Calculations on Cs2TaPAs (Immm) with SevenNet-l3i5 (machine-learned potential) (remark: doubtful: it relaxed to a cell whose proportions differ from the given one's by over 8%) yield a lowest ω_opt(Γ) (< 0 if imaginary) of -40.13 cm-1.
Calculations on NbMo3N4 (C2/m) (-0.5% biaxial strain in the (010) plane) with PBE yield a volume per atom of 10.2 Å³/atom.
With PBEsol, we obtain for RuTiAl2 (Fm-3m) (remark: without LO-TO splitting) a highest phonon wavenumber at q = 0 (without LO–TO splitting) of 346 cm-1.
With r²SCAN, we obtain for Pb5HgS3Te3 (P3m1) a formation energy per atom of -0.33 eV per atom.
With PET-MAD-S 1.6 (machine-learned potential), we obtain for SrSnNCl (R3m) (remark: without LO-TO splitting) a highest phonon wavenumber at q = 0 (without LO–TO splitting) of 465 cm-1.
Experimentally, ScYO3 (phase not stated) has a band gap of 5.8 eV (film, co-sputtered on Ge). With mBJ, we obtain for ScYO3 (R3c) (under uniaxial strain of -2.25% in the [0001] direction) a calculated E_gap of 5.73 eV.
Calculations on ZnHfO3 (R3c) with HSE06 yield a calculated E_g^dir of 5.161 eV.
Experimentally, CsPbI3 (Pnma) has a volume of 47.46 Å³/atom (295 K, diffraction). Calculations on CsPbI3 (Pm-3m) with PBE yield a volume per atom of 52.8 Å³/atom.